{"compound": "InBa2P2", "space_group": "Cmc21, no. 36", "system": "(001) biaxial strain, ε = +1%", "method": "r2SCAN meta-GGA", "energy relative to the unstrained cell [meV/atom]": 1.089, "mean in-plane stress, positive in tension [GPa]": 0.578}
{"compound": "PbSnZn2Te4", "space_group": "R3m", "method": "DFT (PBEsol)", "volume [Å³/atom]": 27.1}
{"compound": "NiSrF4", "space_group": "Cmcm, no. 63", "method": "r2SCAN meta-GGA", "remark": "doubtful", "hole mass (harmonic mean over directions) [m_e]": 2.795}
{"compound": "RaIrNiSe6", "space_group": "P-6m2", "method": "rMS-RPBEl", "remark": "doubtful: the cell's symmetry or starting geometry may have kept it from a lower structure", "formation energy [eV/atom]": -0.37}
{"compound": "VTi2SSe5", "space_group": "P3m1, no. 156", "method": "r2SCAN+SOC", "calculated band gap [eV]": 0.00}
{"compound": "Zr4SiCdC2", "space_group": "P-6m2, no. 187", "method": "DFT (PBEsol)", "reflectance at 589 nm [%]": 52.35, "refractive index at 589 nm": 2.622, "extinction coefficient at 589 nm": 2.982, "refractive index at 193 nm": 1.733, "extinction coefficient at 193 nm": 2.310}
{"compound": "Mg2MnCdSeTe3", "space_group": "Pm", "method": "HSE06 hybrid DFT", "remark": "not the ground state", "calculated band gap [eV]": 2.11}
{"compound": "NbTiBa2O6", "space_group": "P4/mmm, no. 123", "method": "AM05", "density of states within about 0.2 eV of the Fermi level [states/eV per atom]": 0.202}
{"compound": "ordered Mg2TeI1.5Br0.5", "space_group": "Cm, no. 8", "method": "rVV10", "formation energy [eV/atom]": -1.20}
{"compound": "MgCd2Zn2O5", "space_group": "Cc", "method": "HSE06 hybrid DFT", "calculated band gap [eV]": 1.95}
{"compound": "FePtPd2", "space_group": "P3m1", "system": "spins parallel", "method": "r2SCAN meta-GGA", "net magnetic moment [μB/atom]": 0.97}
{"compound": "LiAgBa2Te2F2", "space_group": "P-4m2", "method": "r2SCAN meta-GGA", "volume [Å³/atom]": 24.9}
{"compound": "Bi3ScSb2Te9", "space_group": "P3m1, no. 156", "system": "uniaxial [11-20] strain of +0.5%", "method": "SevenNet-l3i5+D3(BJ) (machine-learned potential)", "volume [Å³/atom]": 32.1}
{"compound": "CoCuSe2", "space_group": "P-4m2, no. 115", "method": "rVV10", "remark": "not the ground state", "volume [Å³/atom]": 19.7}
{"compound": "Ta2O5", "space_group": "Cmmm", "method": "HSE06 hybrid DFT", "calculated smallest direct gap [eV]": 4.288, "lab value": "Ta2O5 (Amm2): band gap = 4.0 eV (powder, diffuse reflectance)"}
{"compound": "Fe2CsSb2", "space_group": "I4/mmm, no. 139", "method": "r2SCAN meta-GGA", "net magnetic moment [μB/atom]": 1.00}
{"compound": "In2Bi6N", "space_group": "Fm-3m, no. 225", "method": "PBEsol+SOC", "remark": "doubtful", "density of states within about 0.2 eV of the Fermi level [states/eV per atom]": 0.565}
{"compound": "MoKCsBr6", "space_group": "F-43m, no. 216", "method": "r2SCAN meta-GGA", "formation energy [eV/atom]": -1.46}
{"compound": "NiAs-type CrTe", "space_group": "P63/mmc, no. 194", "method": "DFT (PBEsol)", "net magnetic moment [μB/atom]": 1.70, "lab value": "saturation moment per atom = 1.15 μB (NiAs type)"}
{"compound": "CdCu2GeTe4", "space_group": "I-42m, no. 121", "system": "uniaxial [001] strain of +2%", "method": "r2SCAN meta-GGA", "volume [Å³/atom]": 28.8}
{"compound": "Pd3W", "space_group": "Pm-3n, no. 223", "method": "PET-OMat-S (machine-learned potential)", "remark": "without LO-TO splitting", "highest zone-center phonon frequency [cm-1]": 338}
{"compound": "Al4Cu2NiRh", "space_group": "Amm2, no. 38", "method": "r2SCAN meta-GGA", "density of states within about 0.4 eV of the Fermi level [states/eV per atom]": 0.288}
{"compound": "SnTe2", "space_group": "Pa-3, no. 205", "system": "(111) biaxial strain, ε = +1.5%", "method": "r2SCAN meta-GGA", "energy relative to the unstrained cell [meV/atom]": 1.056, "mean in-plane stress, positive in tension [GPa]": 0.308}
{"compound": "C3H9ClSn", "space_group": "P21/m, no. 11", "method": "r2SCAN+rVV10+SOC", "volume [Å³/atom]": 11.4}